monoclinic rubidium neodymium yttrium sulfide (Rb2NdYS4) (space group P2/m); r2SCAN+rVV10; ΔE_f: -2.15 eV per atom
trigonal rubidium hexafluorostannate(IV) (Rb2SnF6) (space group P-3m1); DFT-r2SCAN; average Rb Bader charge: 0.92 e; average Sn Bader charge: 2.81 e; average F Bader charge: -0.78 e
orthorhombic ZrPt8Al2 intermetallic (space group Immm); DFT-r2SCAN; magnitude of the Al quadrupole coupling constant: 5.69 MHz; highest zero-field quadrupole resonance frequency of the Al nuclei: 1.54 MHz
tetragonal LaAg2Al2 intermetallic (space group I4/mmm); DFT-r2SCAN; Al–Al nearest-neighbor distance: 2.57 Å; shortest Ag–Al bond length: 2.63 Å; shortest La–Al bond length: 3.45 Å
CaMg2Ag (space group Cmcm); DFT-r2SCAN; density of states at the Fermi level: 0.50 per eV per atom
tetragonal strontium copper zinc antimonide (Sr2Cu3ZnSb4) (space group P-4m2); DFT-r2SCAN; lightness (L*): 73; CIELAB a*: -3; b* coordinate in CIELAB colour space: -5; chroma in the CIE L*a*b* colour space: 6
tetragonal Mg3AgAu12 intermetallic (space group P4/mmm); DFT-r2SCAN; mean Mg Bader volume: 5.6 Å^3; mean Ag Bader volume: 15.4 Å^3; mean Au Bader volume: 20.4 Å^3
LaCo2Ru (space group R-3m); DFT-r2SCAN; V/N: 19.0 A^3/atom
tetragonal La2Cu2O2TeSe (space group P4mm); DFT-r2SCAN; V_zz(Cu): 0.65 ×10²¹ V/m²; asymmetry parameter of the electric field gradient at Cu: 0.45; magnitude of the Cu quadrupole coupling constant: 3.47 MHz; highest zero-field quadrupole resonance frequency of the Cu nuclei: 1.79 MHz; V_zz(O): 0.48 ×10²¹ V/m²; asymmetry parameter of the electric field gradient at O: 0.76
cubic zinc molybdenum oxide (ZnMo2O4) (space group Fd-3m); r2SCAN+U; pressure derivative of the band gap: 21.2 meV/GPa; computed band gap volume deformation potential: -3.58 eV; computed direct band gap deformation potential ∂E_g,dir/∂ln V: -3.50 eV; volume dependence of the magnetic moment, ∂ln m/∂ln V: 0.39; bulk modulus of elasticity: 169 GPa
tetragonal yttrium chromium iron silicide (YCrFeSi2) (space group I-4m2); DFT-r2SCAN (remark: metallic, and in good metals electrons carry most of the heat); bulk-to-shear modulus ratio: 1.56; longitudinal elastic wave velocity (v_l): 6.74 km s⁻¹; shear sound velocity: 3.96 km s⁻¹; average elastic wave velocity v_m: 4.39 km s⁻¹; θ_D: 520 K; minimum lattice thermal conductivity: 1.3 W/(m K)
hexagonal ScMgIr intermetallic (space group P-62m); DFT-r2SCAN; imaginary part of the dielectric constant due to interband transitions at 0.5 eV: 34; imaginary part of the dielectric constant due to interband transitions at 0.75 eV: 46; imaginary part of the dielectric constant due to interband transitions at 1 eV: 40; imaginary part of the dielectric constant due to interband transitions at 1.25 eV: 49; imaginary part of the dielectric constant due to interband transitions at 1.5 eV: 32; imaginary part of the dielectric constant due to interband transitions at 2 eV: 22
monoclinic thallium manganese chromium sulfide (TlMnCrS3) (space group P2_1/m); DFT-r2SCAN; shortest Mn–S bond length: 2.30 Å; shortest Cr–S bond length: 2.36 Å; shortest Tl–S bond length: 3.10 Å
stannite copper cadmium germanium selenide; r2SCAN shifted to the HSE06 gap; computed absorption onset relative to the band gap: 0.01 eV; energy at which direct absorption first reaches 10 per micrometre: 1.81 eV; coefficient of direct absorption for 589 nm light: 19 per μm; ideal PCE at 0.5 μm absorber thickness (direct transitions only): 27.0 %
monoclinic titanium tungsten oxide (TiWO4) (space group P2/m); r2SCAN+U; shortest Ti–O bond length: 1.93 Å; shortest W–O bond length: 1.98 Å
orthorhombic Sc4SbTe3 (space group Cmmm); r2SCAN+rVV10; shortest Sc–Sb bond length: 2.86 Å; shortest Sc–Te bond length: 2.93 Å
M-type LuTaO4 (space group C2/c); r2SCAN shifted to the HSE06 gap; long-wavelength refractive index: 2.07; electronic dielectric constant: 4.28; index of refraction at 589 nm: 2.10; birefringence Δn at long wavelengths: 0.096; 589 nm birefringence: 0.104; Abbe number V_d: 44 [experiment: LuTaO4 (M'-type fergusonite, P2/a, P2/c): electronic permittivity = 4.18 (ceramic, 300 K, infrared reflectivity fit)]
orthorhombic TiNi2Pd3 intermetallic (space group Cmmm); DFT-r2SCAN; elastic tensor component C11: 255 GPa; elastic tensor component C12: 154 GPa; elastic tensor component C13: 155 GPa; elastic tensor component C22: 259 GPa; elastic tensor component C23: 152 GPa; elastic tensor component C33: 262 GPa
hexagonal lanthanum platinum phosphide (La2PtP2) (space group P6_3/mmc); DFT-r2SCAN; bare conduction-electron plasma energy E_p: 2.00 eV; smallest principal Drude plasma energy ħω_p: 1.48 eV; energy of the lowest plasmon mode: 14.81 eV; solar absorptivity of the opaque material: 62 %; light transmittance τ_v of a 10 nm layer: 38 %; width of the energy range where the principal components of Re ε differ in sign: 0.00 eV
hexagonal lutetium germanide (Lu5Ge3) (space group P6_3/mcm); DFT-r2SCAN; elastic tensor component C11: 193 GPa; elastic tensor component C12: 49.6 GPa; elastic tensor component C13: 33.6 GPa; elastic tensor component C33: 143 GPa; elastic tensor component C44: 58.8 GPa
orthorhombic copper antimonide (Cu11Sb3) (space group Amm2); DFT-r2SCAN; width of the energy range where the principal components of Re ε differ in sign: 0.00 eV; average imaginary part of the interband relative permittivity (800–2500 nm): 47
SrZnGa2Al (space group I-4m2); DFT-r2SCAN; compression modulus: 62 GPa
monoclinic hafnium zirconium nitride (HfZr5N6) (space group C2/m); DFT-r2SCAN; reflectance at a wavelength of 450 nm: 82 %; reflectance at a wavelength of 550 nm: 93 %; reflectance at a wavelength of 633 nm: 95 %; reflectance at a wavelength of 650 nm: 95 %
cubic YPdAgIn intermetallic (space group F-43m); DFT-r2SCAN; compression modulus: 98 GPa